| crystal | space group | case | theory | mean atomic volume [Å³ per atom] | measured |
|---|---|---|---|---|---|
| Ga4AsSb3 | Pmm2 | - | r²SCAN+D4 | 26.9 | - |
| Zn6S2TeSe3 | P1, No. 1 | uniaxial [001] strain of -1.5% | PBEsol | 21.9 | - |
| tetragonal SrHfO3 | - | (001) in-plane biaxial strain of +3% | r²SCAN | 14.3 | - |
| scheelite LuNbO4 | - | - | HSE06 | 11.9 | - |
| YTiB4 | Immm, No. 71 | - | PBEsol | 10.1 | - |
| LaLuZrGa2 | I-4m2, No. 119 | - | PBEsol | 23.9 | - |
| Ti4Pd3PtGe4 | P-43m, No. 215 | - | PBEsol | 17.1 | - |
| YClI2 | C2/m | - | rVV10 | 39.5 | - |
| SnSiGe4N8 | Pm | - | PET-OMAD-S+D3(BJ) (machine-learned potential) | 12.3 | - |
| MoRu5Si4 | P4/mmm, No. 123 | - | HSE06 | 12.6 | - |
| Ni3Al2Bi | P-6m2, No. 187 | - | HSE06 | 15.5 | - |
| BaSrAlTaO6 | F-43m, No. 216 | - | r²SCAN | 12.3 | - |
| K2BaSrI6 | R3 | - | r²SCAN | 50.6 | - |
| Mg3ZnO4 | P-6m2, No. 187 | at 6 GPa | rigid-ion Morse (force field) | 10.7 | - |
| VPt3 | Pm-3m, No. 221 | uniaxial [111] strain of -1% | MEAM (force field) | 14.4 | unstrained VPt3 (Pm-3m): volume = 14.49 Å³/atom (diffraction) |
| YBiOS2 | Ima2, No. 46 | - | BLYP | 22.4 | - |